DFT results

crystal; space group; system; functional; remark; result; lab value
GeBi₂Te₄; R3̄m; 2D form, 1 layer thick; r2SCAN+rVV10; -; electron affinity 4.17 eV; -
YScInN₃; I4mm; -; PBEsol; -; volume 12.8 Å³ per atom; -
(110) zinc-blende SiGe surface; -; H-passivated thin film, t = 9.8 Å; PBEsol; -; "distance between the film's outermost nuclei other than H 7.804 Å; shortest distance between two atoms other than H 2.390 Å"; -
D019 WIr₃; P6₃/mmc; substitutional rhenium impurity at the tungsten site, substitution level 1/6; PBEsol; -; substitution energy 0.95 eV; -
(111) L12 Ni₃Ga surface; -; 6.1 Å thick film; PBEsol; -; work function 4.94 eV; -
GeSb₂Se₂Te₂; R3m; neutral antimony vacancy defect (next to 6 Se), 28-atom simulation cell, with respect to the elemental phases; optB88-vdW; -; defect formation energy 1.40 eV; -
Hf₂TiCN₂; P3m1; substitutional chlorine impurity at the carbon site, substitution level 1/4; optB88-vdW; doubtful: it includes the strain energy of another functional's geometry; substitution energy 2.02 eV; -
(001) K₄NaCl₅ surface; I4/m; 9.2 Å thick film; PBEsol; -; electron affinity 1.28 eV; -
FeNbO₄; Cmmm; substitutional chlorine impurity at the oxygen site (next to 2 Fe and 1 Nb), +2% biaxial strain in the (001) plane ({001} in the parent tetragonal cell), 1/16 doping; PBEsol; not the ground state; "net spin moment of the cell 19 μB; largest spin moment on one atom 3.573 μB"; -
beta-BaZn₂As₂; -; neutral zinc vacancy defect, 25-atom simulation cell; r2SCAN; -; density of states within about 0.4 eV of the Fermi level 0.280 states/eV per atom; -
1T-TaS₂; -; 2D form, 2L; r2SCAN+D3(BJ); -; cleavage energy 0.48 J/m²; -
Ta2WMoN4; Cm; -; PBEsol; -; density of states within about 0.2 eV of the Fermi level 0.685 states/eV per atom; -
AlScGaN₃; I4mm; substitutional zinc impurity at the gallium site, substitution level 1/5; PBEsol; -; "lattice constant a 3.044 Å; lattice constant c 12.69 Å; mean distance from the doped site to its 6 nearest neighbours 2.199 Å; change in volume per atom 0.360 %"; -
(111) cubic PbF₂ surface; -; 3.5 Å thick film; PBE; -; "mean distance to the nearest neighbour 2.581 Å; distance between the film's outermost nuclei 1.639 Å; shortest distance between two atoms 2.581 Å"; -
MgGeN2; P3m1; (11-20) surface, 9.6 Å film; PBEsol; -; electron affinity 4.08 eV; -
mixed-valence perovskite CsAuBr₃; -; neutral gold vacancy defect (2-fold site), 30-atom simulation cell, with respect to the elemental phases; MACE-MPA-0 (machine-learned potential); -; defect formation energy 0.94 eV; -
Janus SnSSe; P3m1; 2D form, 5L; HSEsol; -; computed band gap 0.91 eV; SnSSe (alloy, P-3m1): band gap 1.59 eV (nanostructure, diffuse reflectance)
Ti₂CuAl; Pmmm; -; r2SCAN; -; density of states within about 0.4 eV of the Fermi level 0.863 states/eV per atom; -
In5PAsSb3; R3m; (11-20) surface, 8.9 Å film; PBEsol; -; electron affinity 3.96 eV; -
Ba; Im3̄m; lanthanum on a lattice site, substitution level 1/32; PBEsol; -; "lattice constant a 4.857 Å; mean distance from the doped site to its 8 nearest neighbours 4.088 Å; change in volume per atom -1.750 %"; -
NaLi₅P₂; P3m1; -; HSE06; -; computed smallest direct gap 2.416 eV; -
2H-SnS2; P-3m1; -; r2SCAN+D3(BJ); -; volume 23.0 Å³ per atom; -
SiGeO₄; Cmmm; neutral oxygen vacancy defect (next to 1 Ge and 2 Si), 24-atom simulation cell, with respect to the elemental phases; LDA; doubtful: it includes the strain energy of another functional's geometry; defect formation energy 5.26 eV; -
Ni₃Sb; Pmmn; -; PBE; -; volume 13.0 Å³ per atom; volume 13.02 Å³/atom (diffraction)